Simulation summary

DFT-r2SCAN predicts that trigonal SnAuNi2Sc3Sb2 (P3m1, No. 156) has a volume per atom of 20.0 Å^3/atom.
HSE06+D3 predicts that hexagonal Mo3WS8 (P63/mmc, No. 194) (temperature: 300) has a HSE06 κ_ph(300 K) along the crystallographic c axis from the Peierls–Boltzmann equation of 7.13 W/mK.
DFT-r2SCAN gives the (211) surface of B2 CoAl (Pm-3m) an E_surf of 2.72 J m-2.
r2SCAN+rVV10 predicts that Rb4Pt (Cmcm) has a transport spin polarization (negative if minority spins dominate) of 0.00 %, a square root of the Fermi-surface average of v_F² of 5.44 10⁵ m/s, a lowest intraband plasma frequency over all polarization directions of 1.67 eV, a resistivity–MFP product of 39.1 10⁻¹⁶ Ω m², a resistivity × electron MFP, best axis of 28.3 10⁻¹⁶ Ω m² and a highest ρλ among the transport axes of 84.6 10⁻¹⁶ Ω m².
DFT-PBEsol predicts that cubic AuPt2Ti3O (Fd-3m, No. 227) has a ρ of 12.44 g cm⁻³, an energy above the lowest-energy combination of other phases of 151 meV/atom and a density of states at the Fermi energy of 0.50 per eV per atom.
DFT-HSE06 predicts that tetragonal SnGa2ZnAs4 (I-4, No. 82) has an E_f of -0.35 eV/atom.
DFT-r2SCAN gives a (1 0 1) slab of alpha-CsSb an E_surf of 0.14 J m-2.
HSEsol, of the electrons alone, at long wavelengths predicts that monoclinic Mg3Te2Se (Cc, No. 9) has a Δn of 0.004 and a n of 2.200.
r2SCAN+rVV10 gives CaCdSiS4 (Ama2) a magnetic moment per atom of 0.00 μ_B/atom.
Boltzmann equation in PET-MAD, on a structure that the potential relaxed and DFT didn't gives rhombohedral WSc6O12 (R-3, No. 148) (temperature: 300) a coherence (tunnelling) conductivity normalised to total κ_L at 300 K (BTE, MLIP force constants) of 25.62 %, a proportion of heat-carrying phonon scattering due to 4-phonon interactions at 300 K (Peierls-Boltzmann equation, machine-learning force field) of 9.7 %, a MFP below which phonons contribute 50% of κ_lat at 300 K (ML potential, BTE) of 4.4 nm, a BTE-calculated a-axis lattice thermal conductivity κ_L at T = 300 K using a machine learning potential (MLP) of 2.61 W/mK, a MLIP-BTE κ_l ∥ b at 300 K of 2.61 W/mK and a c-axis phonon thermal conductivity κ_ph at T = 300 K (Boltzmann transport equation, MLFF) of 2.36 W/mK.
DFT-r2SCAN predicts that a (11-20) slab of trigonal PtB (P-3m1, No. 164) has a work function of 5.16 eV.
r2SCAN+rVV10 gives trigonal Nb2Ti (P-3m1, No. 164) a rigidity modulus of 12 GPa and a Young modulus of 34 GPa.
r2SCAN+rVV10 gives tetragonal IrSrAs (P4/nmm, No. 129) a bulk modulus K of 41 GPa.
r2SCAN with independent particles and G0W0's gap, where absorption reaches 1 per μm gives triclinic K6XeO8 (P-1, No. 2) an E(α = 1 μm⁻¹) of 4.00 eV.
DFT-r2SCAN predicts that the (110) surface of LaTiO2N (I212121) has an E_surf of 1.48 J m-2.
Boltzmann equation in PET-MAD, on a structure that the potential relaxed and DFT didn't predicts that Cs2BiCuTe3 (P212121) (temperature: 300) has a MLIP-predicted mean relative line width of the phonon modes at 300 K from the Peierls-Boltzmann equation of 17.75 %.
Experiment gives AlBO3 (R-3c) a bulk modulus of 207.2 GPa (synchrotron powder XRD in a diamond anvil cell at room temperature). DFT-r2SCAN predicts that monoclinic AlBO3 (P21/c, No. 14) has a bulk modulus K of 247 GPa.
DFT-r2SCAN predicts that PtVB5As2P4O26 (P2) (temperature: 300) has a lattice contribution to the c-axis thermal conductivity at 300 K from Boltzmann transport theory at the r2SCAN level of 14.22 W/mK.
rev-vdW-DF2 predicts that trigonal MoP2S2 (P3m1, No. 156) has a magnetic moment per atom of 0.00 μ_B/atom.
DFT-r2SCAN gives rhombohedral NiMgO3 (R-3, No. 148) a rigidity modulus of 102 GPa and a Young modulus of 258 GPa.
r2SCAN+rVV10 gives Nd3ScBi5 (P63/mcm) (remark: 4f moments left out) a magnetic moment per atom of 0.00 μ_B/atom.
DFT-r2SCAN gives orthorhombic PtThSb3 (Pbcm, No. 57) a rigidity modulus of 32 GPa and a Young modulus of 86 GPa.
r2SCAN+U gives tetragonal Ir2CrO6 (P42/mnm, No. 136) a bulk modulus K of 266 GPa.
DFT-r2SCAN predicts that triclinic Sn8Ge (P1, No. 1) has a volume per atom of 36.4 Å^3/atom.
DFT-r2SCAN predicts that Mg7Sn2Bi2 (R-3m) has a volume per atom of 26.8 Å^3/atom.
DFT-r2SCAN gives a (11-23) slab of rhombohedral Al3ZnPd4 (R3, No. 146) an E_surf of 1.50 J m-2.
r2SCAN+U+rVV10 predicts that trigonal Mg7MnO14As2 (P3, No. 143) has a rigidity modulus of 67 GPa and a Young modulus of 170 GPa.
at 0 K, r2SCAN+rVV10 predicts that triclinic InSe3 (P1, No. 1) has a largest component of the clamped Pockels tensor of 9.68 pm/V, a max. n³r^S of 213.0 pm/V and a maximum clamped electro-optic figure of merit n³r/ε (ε along the field) of 22.81 pm/V.
DFT-r2SCAN gives cubic spinel Zn2GeO4 (temperature: 300) a lattice thermal conductivity along the most conductive direction at 300 K (BTE, r2SCAN) of 11.00 W/mK, a direction-averaged phonon thermal conductivity of the isotopically pure crystal at 300 K from the Boltzmann transport equation with r2SCAN of 11.22 W/mK, a proportion of heat-carrying phonon scattering due to four-phonon interactions in an r2SCAN BTE calculation at 300 K of 8.1 %, a κ-weighted median phonon MFP (r2SCAN, BTE, 300 K) of 71.3 nm, a BTE-calculated LTC along the a axis at 300 K using r2SCAN of 11.00 W/mK and a b-axis κ_l at T = 300 K obtained by solving the BTE with the r²SCAN functional of 11.00 W/mK.
DFT-r2SCAN predicts that cubic Ni2RbF6 (Fd-3m, No. 227) has a transparency bandwidth above the lowest plasmon energy of 1.74 eV, a hyperbolic bandwidth of 0.00 eV, a chroma of 23, a lightness index L* of 11, a red–green coordinate a* of 3 and a b* color value (+ yellow, − blue) of -23.
DFT-HSE06 gives tetragonal V3Cd2AgSr2O12 (I41/acd, No. 142) a computed direct band gap of 4.01 eV.
r2SCAN+U predicts that cubic GaCo4LiO8 (P213, No. 198) has a bulk modulus K of 200 GPa.